TaB [Cmcm] (axes c < a < b) was studied in r2SCAN, where its unit cell dimension a equals 3.277 Å, its length of lattice vector b equals 8.683 Å and its lattice parameter c equals 3.155 Å. When TaB (Cmcm) is measured, a = 3.28, b = 8.67, c = 3.15 Å (polycrystal, X-ray diffraction, on the paper's own axes).
the cyclopentadienyl complex [AlCp(CH3CH(CH2)CH3)2] on the (Al,Co)-terminated CoAl(110) facet was studied in optB88-vdW//rev-vdW-DF2 (remark: the same calculation in rev-vdW-DF2 missed its lab check), where its energy of formation from gaseous Al(CH3CH(CH2)CH3)2Cp equals -2.80 eV and its energy of formation from Al(s), CH4(g) and H2(g) equals 7.86 eV.
Within rev-vdW-DF2, the reaction CH4* → CH3* + H* on Ru(0001) precovered with 5.9 I per nm² (1.02 nm² cell) (remark: this method missed its lab check on clean surfaces' barriers) is found to have a reaction barrier measured from the adsorbed reactant of 0.76 eV, a reverse barrier referenced to the products adsorbed separately of 0.51 eV, an apparent activation barrier, referenced to the gas-phase reactant of 0.54 eV and a change in transition-state energy from the clean surface, with both energies relative to the gas of 0.02 eV.
Within r2SCAN with HSE06 band edges + a polaron self-interaction correction, Ca substituting for Ga in indium gallium zinc oxide [R3m] (remark: this method missed its lab check on levels) is found to have a ZPL position for electron capture by a center of charge 0 of 2.16 eV, an E_rel (e⁻ capture at q = 0) of 0.82 eV, a mean energy of the phonons coupled to electron capture by a center of charge 0 of 49 meV, a lower limit of the Huang-Rhys parameter for electron capture at q = 0 of 16.7, a classical activation energy for non-radiative electron capture by a centre of charge 0 of 0.56 eV and a PL FWHM (300 K, electron capture, initial charge 0) of 0.55 eV.
Si on Ga's site at the intrinsic stacking fault on (111) in gallium phosphide [F-43m] (charge +1, relative to its site in the bulk on the polar fault's lower-energy side) was studied in PBEsol on rescaled r2SCAN geometries (VASP) (remark: not checked against measurements; uncertain by about 0.005 eV from the potential step across the fault), where its E_site at d = 0.4 Å from the fault center (cation-face side, hexagonal layer) equals 0.000 eV, its relative defect energy ΔE at a hexagonal (h) site 2.8 Å from the fault mid-plane towards the anion-polar face equals 0.015 eV and its relative energy of the site with local cubic stacking 3.6 Å from the fault midplane on the cation-face side equals -0.011 eV.
Within CCSD(T)//PBE0-D3(BJ), the gas-phase reaction BCl2(OMe) → BHCl2 + HCHO (remark: not checked against measurements) is found to have a one-step activation enthalpy at 298 K of 281.9 kJ mol⁻¹.
Within rev-vdW-DF2, CH3O* → HCHO* + H* on Rh(111) (remark: not checked against measurements) is found to have an energy of reaction with all species adsorbed separately of -0.15 eV.
the gas-phase reaction OsCp2 + H2O → OsCp(OH) + CpH was studied in r2SCAN-D4//PBE0-D3(BJ) (remark: not checked against measurements; the saddle lies below the separated products; the barrier from the reactants' complex may be much higher), where its single-step enthalpy of the transition state relative to separated reactants at 298 K equals 180.4 kJ mol⁻¹.
Within ωB97X-D3(BJ), the abstraction reaction SiHCl3 + O → SiCl3 + OH in the gas phase is found to have an entropy of reaction at 298 K and 1 bar of 28.2 J/(mol K) and a ΔZPE_rxn of -2.2 kJ mol⁻¹.
Within r2SCAN, an In atom (bonded to 5 O; 3.77 Å from the defect) at interstitial H (charge -1; as H on metal; nearest metals In at 1.8 Å, Ga at 2.6 Å, Zn at 2.7 Å, Zn at 2.7 Å and In at 2.7 Å) in amorphous In-Ga-Zn oxide (In:Ga:Zn = 2:1:1) (remark: not checked against measurements; a learned potential made the glass; usually not the lowest form at this charge; includes a lasting rearrangement of the glass; without the cell's charged background, about 0.2 eV higher per unit of positive charge; with the core hole its sign may differ) is found to have an In 1s BE shift (initial state only) vs. mean In BE of the defect-free film of 0.13 eV and a defect-induced initial-state shift in the In 1s binding energy of the same atom of -0.10 eV.
The reaction OH* + APTES → C9H22NO3Si* + H2O (APTES = (3-aminopropyl)triethoxysilane) on methyl-functionalized amorphous SiO2 (model of SiOCH) with 2.8 Si-CH3/nm² and 1.4 OH/nm² (1.45 nm² cell, gas at 10 Pa) was studied in transition-state theory on HSE06-D3(BJ)//r2SCAN+rVV10 (remark: r2SCAN+rVV10 missed its lab check on sticking probabilities; one patch of a glass that a learned potential made; the slab may have a lower form; with estimated vibrations), where its lg(r_net / s⁻¹) per site, competing pathways excluded, T = 150 °C equals -8.9, its lg(r_net / s⁻¹) per site, competing pathways excluded, T = 250 °C equals -7.9, its lg(r_net / s⁻¹) per site, competing pathways excluded, T = 350 °C equals -7.6 and its lg(r_net / s⁻¹) per site, competing pathways excluded, T = 450 °C equals -7.3.
Within r2SCAN, Co at the Σ9 (111)/(-1-15)[1-10] asymmetric tilt grain boundary in fcc Cu (1.0 solute atoms per nm²) (remark: this method missed its lab check; a lower structure may exist; the solute's site lies off the boundary plane) is found to have a lowest segregation energy E_seg,min with respect to the most stable solute site in bulk Cu (negative if bound) of -0.01 eV.
Within PBEsol ΔSCF on HSE06 geometries, an In atom (bonded to 2 P at 2.55 Å and 2 As at 2.62 Å; 0.8 Å into the InP from the interface) in a stack of In0.5Ga0.5As/InP(001) with the In0.5Ga0.5As coherently strained to the substrate (remark: atoms' shifts narrowly missed their lab check; one small model of the interface; the alloy is an ordered stand-in; includes this model's interface dipole) is found to have a core-level shift (CLS) of In 3d from its mean binding energy at interior sites of the In0.5Ga0.5As of 0.06 eV, an In 3d BE shift due to initial-state effects, relative to the average BE inside the In0.5Ga0.5As of 0.02 eV and a final-state contribution to the In 3d core-level shift relative to the mean line inside the In0.5Ga0.5As of 0.04 eV.
single Mn atom on suspended single-layer 1H-MoSe2 with one V_Se in the top face (where it lands from above) was studied in r2SCAN+rVV10, where its net atomic charge of Mn from Bader analysis equals 0.60 e, its Hirshfeld-partitioned spin magnetization on Mn equals 4.08 μ_B, its N↑ − N↓ equals 3 μ_B and its distance of closest approach between Mn and Mo atoms equals 2.65 Å.
Within rev-vdW-DF2//r2SCAN+rVV10, the reaction MoO2Cl2 → MoO2Cl* + Cl* at a full inhibitor layer of 1-hexyne (bound by BuCCH → C6H9* + ½ H2; 5.6 per nm²) on bare TiN(100) surface (1.78 nm² cell) (remark: not checked against measurements; from a constrained structure, not a true saddle; the top may be a constrained point on the way into the layer) is found to have a saddle-point energy relative to the isolated reactants of 0.30 eV and a ΔE_TS = E_TS(with inhibitor) − E_TS(without inhibitor), best site on each surface of 3.55 eV.
Within r2SCAN+rVV10, m-ZrO2 (space group P21/c) with substitutional La at 3.12% and Al at 3.12% of cation sites plus charge-compensating vacancies at 1.56% of O sites (stress-free, one quasi-random Zr30LaAlO63 cell) is found to have a mean Born effective charge on La atoms of 4.36 e, a mean Born effective charge on Zr atoms of 5.26 e, a mean Born effective charge on Al atoms of 3.52 e and a mean Born effective charge on O atoms of -2.63 e.
Within PBEsol ΔSCF on r2SCAN+rVV10 geometries, a surface Ga atom (bonded to 3 As, and to O of the adsorbate; 0.5 Å below the adsorbate-free surface's top heavy atom; one of 2 alike) beside reacted O3 (split into O2 (on As and Ga) and O (on Ga)) on bare GaAs(110) (coverage 0.74 per nm²) (remark: its lab check passed, but had no case like this; other products may be lower) is found to have an E_B(Ga 2p3/2) − E_B(substrate Ga 2p3/2) of 0.16 eV.
Within r2SCAN-D4//ωB97X-D3(BJ), the gas-phase dissociative electron attachment e⁻ + GeH(NMe2)2 → GeH(NMe2) + NMe2⁻ (remark: not checked against measurements) is found to have a thermochemical threshold at 0 K of 0.86 eV.
Within PBE0-D3(BJ)/SMD//B3LYP-D4 with 12 explicit outer waters, the ligand exchange [NbO(OH)3(H2O)2] + C4H6O6 → [Nb(C4H4O6)(OH)3(H2O)] + 2 H2O in water (ligand, in any protonation state: L-tartrate) (remark: not checked against measurements, and ωB97M-V/SMD's mean absolute error on binding constants is 1.8 log units) is found to have a logarithm of the equilibrium constant (log_10 K) at 25 °C of 7.7.
Within r2SCAN (VASP), C on P's site at the intrinsic stacking fault on (111) in indium phosphide [F-43m] (charge -1) is found to have a Bader charge of C at the site nearest the fault plane of -1.2 e, a d_min(C–In) at the site closest to the fault plane of 2.244 Å, a distance of the C atom from its nominal position when occupying the site nearest the fault plane of 0.00 Å, a net atomic charge of C from Bader analysis, far from the fault of -1.2 e, a shortest C–In bond length far from the fault of 2.243 Å and a distance of the C atom from its ideal site in the bulk-like region far from the fault of 0.00 Å.
Within r2SCAN, N at the bcc Mo Σ17 (530)[001] symmetric tilt grain boundary (most stable interstitial site, one solute atom per 0.87 nm²) (remark: this method missed its lab check) is found to have a solute segregation energy, referenced to an interstitial site in bulk Mo (negative values favour segregation) of -1.95 eV.
A Zn atom (bonded to 4 O; 3.19 Å from the defect) at interstitial H (charge -1; as H on metal; nearest metals Ga at 1.6 Å, Ga at 2.4 Å, In at 2.4 Å, Zn at 2.5 Å and Zn at 3.2 Å) in amorphous In-Ga-Zn oxide (In:Ga:Zn = 1:1:2) was studied in r2SCAN (remark: not checked against measurements; a learned potential made the glass; usually not the lowest form at this charge; without the cell's charged background, about 0.2 eV higher per unit of positive charge; with the core hole its sign may differ), where its Zn 1s BE shift (initial state only) vs. mean Zn BE of the defect-free film equals 0.05 eV and its defect-induced initial-state shift in the Zn 1s binding energy of the same atom equals 0.13 eV.
Within ωB97M-V without VV10//ωB97X-D3(BJ), gaseous SiMe3(CH2Ph) (name: (benzyl)trimethylsilane) is found to have a dipole moment of 0.62 D.
Within PBEsol, migration of the S interstitial in hafnium oxide [Pca2_1] (path: the lowest for long-range travel along one line, charge +2) (remark: a rival form or path lies close; not checked against measurements) is found to have a pressure derivative of the migration barrier, dE_m/dP of 3.5 Å3, a strain derivative of the migration barrier for biaxial strain in the (001) plane (tensile positive) of -142 meV/% and a dE_m/dε (uniaxial stress ∥ [100], tensile ε > 0) of -97 meV/%.
an O vacancy near the interface of monoclinic HfO2(001) on amorphous SiO2 (2.5 Å into the monoclinic HfO2 from interface 1, total charge 0, reaction: among the atoms of the O vacancy + H2, a step that breaks Hf-H and forms Hf-H and Hf-H) was studied in r2SCAN+rVV10 (remark: one path at one site in one model; the start was held apart, and is no minimum; the path dips below its end; the products have a lower arrangement; not checked against measurements), where its reaction energy ΔE_r (E_FS − E_IS) equals -0.96 eV.
Within transition-state theory with Eckart tunneling on ωB97M-V//ωB97X-D3(BJ), the gas-phase abstraction Hf(N(CH3)2)4 + H → Hf(CH3NCH2)(N(CH3)2)3 + H2 (remark: not checked against measurements) is found to have a log10 per-collision reaction probability (HPL, 100 °C) of -3.4, a log10 per-collision reaction probability (HPL, 200 °C) of -3.0, a log10 per-collision reaction probability (HPL, 300 °C) of -2.8 and a log10 per-collision reaction probability (HPL, 400 °C) of -2.6.
Within scalar-relativistic Hartree-Fock, an isolated pair of neutral S and I atoms (lowest electronic state found, spin-unrestricted) (remark: unlike r2SCAN's) is found to have a net number of unpaired electrons at 0.45 Å of 3.
an extra Li atom in amorphous SiO2 (Fermi level at mid-gap) was studied in HSE06 on r2SCAN geometries (remark: not checked against measurements; a learned potential made the glass), where its equilibrium charge state equals 1 e.
Within HSE06, a stack of SiO2 on relaxed Si0.75Ge0.25(001) (interface 2) (remark: one small model of the interface; the alloy is an ordered stand-in; this method missed its lab check) is found to have an energy by which the VBM of amorphous SiO2 lies below the VBM of Si0.75Ge0.25 of 4.04 eV and a conduction band offset (CBO) of amorphous SiO2 relative to Si0.75Ge0.25, positive if the amorphous SiO2 CBM is higher of 2.43 eV.
Within LDA, the tetragonal (P42/nmc) phase of ZrO2 doped with Sr on 3.12% of cation sites, with 1.56% of the O sites vacant for charge compensation (clamped to the polar phase's (111) plane at -3% biaxial strain, in its own lowest orientation, one quasi-random Zr31SrO63 cell) (remark: the same calculation in r2SCAN+rVV10 missed its lab check; the tetragonal cell is distorted, and is tetragonal only on average; linear only in small fields) is found to have a mean static relative permittivity at constant strain of 41.8, an out-of-plane static permittivity at fixed strain, fourfold axis about 55° from the film normal of 58.2, a minimum principal value of the static relative permittivity tensor at fixed strain of 19.0, an intermediate principal component of the static permittivity tensor (clamped) of 30.5 and a largest principal static dielectric constant at fixed strain of 75.8.
the reaction RhCl3* + SiH3* → RhCl2* + SiH3Cl* on Si-terminated MnP-type RhSi(011) (axes b < a < c) was studied in r2SCAN+rVV10//rev-vdW-DF2 (remark: the same calculation in rev-vdW-DF2 missed its lab check; further bonds break past the saddle; the top lies below the separated reactants or products), where its activation barrier with respect to the separately adsorbed reactants equals 0.11 eV.
Within DD-RSH-CAM, W on Zr's site in ZrO2 [P42/nmc] is found to have an emission linewidth at 300 K for hole capture by the +1 charge state of 0.76 eV.